Computed values

According to PBEsol, Ga incorporated on the Fe sublattice (Ga_Fe) in CsCl-type FeSi (substitution level 1/16) has a DOS within ~0.4 eV of EF of 0.651 states/eV per atom.

According to r2SCAN+D3(BJ)-ATM, Rb₄IrO₄(100) (I4/m, no. 87) (4.1 Å thick) (remark: not the ground state) has an E_vac − E_VBM of 1.35 eV.

At the HSE06 level, a (110) film of CsSnS₃ (≈7 Å thick, S → O substitution at the outermost S sites) shows a theoretical bandgap energy of 3.12 eV.

According to vdW-DF-C09, LaTa4O12 (Im-3m) has a DOS within ~0.4 eV of EF of 0.365 states/eV per atom.

At the HSE06 level, a (110) film of CaLaS₂ (approx. thickness: 12 Å, orientation: {100} (parent cubic basis)) shows a theoretical bandgap energy of 0.00 eV.

At the r2SCAN+rVV10 level, CsCdAs(100) (P4/nmm, no. 129) (13.8 Å thick) shows a theoretical smallest valence-to-conduction band gap at the same k-point of 0.802 eV.

According to HSE06, ScIr2In (P4/mmm) has a DOS within ~0.4 eV of EF of 0.151 states/eV per atom.

According to HSE06, Bi incorporated on the Pb sublattice (Bi_Pb) (next to 6 S) in MgPb₃S₂Se₂ (R3m, no. 160) (substitution level 1/12) has a theoretical largest gap near EF of 0.592 eV and a theoretical gap between the highest occupied and lowest unoccupied levels of 0.000 eV.

According to PBEsol, ScAgF₄(010) (P2₁/c, no. 14) (7.8 Å thick) has an electron affinity of 4.11 eV.

According to HSE06, the (10-11) surface of Ni6Zn8Ga (R-3) (11.1 Å film) (remark: doubtful: it includes the strain energy of another functional's geometry) has a surface energy of 1.38 J/m².

At the rVV10 level, 16H polytype of CdI₂ (P6₃mc, no. 186) shows a mean atomic volume of 36.6 Å3/atom. Experimentally, it has a volume of 35.47 Å³/atom (diffraction).

At the MS1 level, neutral antisite Al on the Cr sublattice (Al_Cr) in CrPt₂Al (P4/mmm, no. 123) (32-site supercell, all Δμ = 0 relative to the elemental phases) (remark: doubtful: it includes the strain energy of another functional's geometry) shows an energy of formation of -1.47 eV.

According to PBEsol, the (110) surface of NiCuAl2 (Fm-3m) (8.2 Å film) has a DOS within ~0.2 eV of EF of 0.440 states/eV per atom.

According to PET-OMat-S (machine-learned potential), Pt incorporated on the Au sublattice (Pt_Au) in TiAu₂Al (Fm-3m, no. 225) (substitution level 1/16) has a ΔE_sub of -0.95 eV.

According to r2SCAN+D3(BJ)-ATM, Mo3VS4Te4 (Pm) has a DOS within ~0.4 eV of EF of 0.329 states/eV per atom.

At the SevenNet-l3i5 (machine-learned potential) level, a neutral missing P atom (v_P) in InAl₃N₃P (Pm, no. 6) (32-site supercell, all Δμ = 0 relative to the elemental phases) shows an energy of formation of 2.87 eV.

According to MACE-MPA-0 (machine-learned potential), MgGaAs (C2) (remark: doubtful) has a mean atomic volume of 23.3 Å3/atom.

According to HSE06, LaTlSSe (R3m, no. 160) has a theoretical bandgap energy of 2.53 eV.

According to PBEsol, a neutral Pt vacancy (site 2 of 2) in YRh2Pt (C2/m) (36-atom cell, from the pure elements) has an energy of formation of 2.07 eV.

At the HSE06 level, Co substituting for Pd in PdNi4AlP (P4/mmm) (1 in 4) (remark: doubtful: the average over energy may be far from the value at the Fermi level itself, and can even change the other way) shows a DOS within ~0.4 eV of EF of 0.185 states/eV per atom.

At the PBEsol level, a neutral missing Ga atom (v_Ga) (next to 7 Ga, 6 Ni and 1 Sc) in ScNi₅Ga₇ (C2, no. 5) (26-site supercell, all Δμ = 0 relative to the elemental phases) shows an energy of formation of 1.38 eV.

According to HSE06, neutral antisite Sb on the In sublattice (Sb_In) in Ni₆In₂SnSb (P-6m2, no. 187) (30 atoms/cell) has a DOS within ~0.4 eV of EF of 0.364 states/eV per atom.

At the r2SCAN level, neutral Cu at an interstitial site (Cuᵢ) in In₅Ga₃P₆Sb₂ (Fmm2, no. 42) (32-site supercell, all Δμ = 0 relative to the elemental phases) (remark: doubtful: it includes the strain energy of another functional's geometry) shows an energy of formation of 1.85 eV.

According to r2SCANh, Bi incorporated on the Sn sublattice (Bi_Sn) in wurtzite-stannite Ag₂HgSnS₄ (substitution level 1/4) has a theoretical largest gap near EF of 0.473 eV, a theoretical gap between the highest occupied and lowest unoccupied levels of 0.329 eV, a total spin moment ms of the cell of 1 μB and a maximum local spin moment of 0.186 μB. Measurements on undoped Ag2HgSnS4 (wurtzite-stannite, Pmn21) find a band gap of 1.32 eV.

According to r2SCAN+rVV10, Rh substituting for Pt (site 3 of 3) in a sheet of VPt3S2Se6 (11.1% Rh) has a total spin moment ms of the cell of 2.002 μB and a maximum local spin moment of 1.094 μB.

According to r2SCAN, CrIr₃ (Pm-3m, no. 221) has a mean atomic volume of 13.8 Å3/atom.

According to HSE06, Ba incorporated on the La sublattice (Ba_La) (next to 10 Mg and 3 Pd) in Mg₄La₂PtPd (Amm2, no. 38) (substitution level 1/6) has a DOS within ~0.4 eV of EF of 0.469 states/eV per atom.

At the HSE12 level, FeSi₂ (Cmce, no. 64) shows a theoretical largest gap near EF of 2.039 eV and a theoretical gap between the highest occupied and lowest unoccupied levels of 2.039 eV. When it is measured, the band gap is 0.85 eV (β, direct).

According to HSE06, neutral C at an interstitial site (Cᵢ) in SrCrNiP₂ (I-4m2, no. 119) (25 atoms/cell) has a DOS within ~0.4 eV of EF of 0.361 states/eV per atom.

At the rVV10 level, SnGeTe₃ (P-31m, no. 162) shows a formation energy per atom of -0.13 eV atom⁻¹.

According to HSE06, Te incorporated on the S sublattice (Te_S) in BeZnS₂ (P-4m2, no. 115) (substitution level 1/16) has a theoretical largest gap near EF of 3.503 eV and a theoretical gap between the highest occupied and lowest unoccupied levels of 3.503 eV.

According to PBEsol, Nb₄Pt(100) (Fmmm, no. 69) (5.2 Å thick) (remark: doubtful) has a DOS within ~0.2 eV of EF of 0.968 states/eV per atom.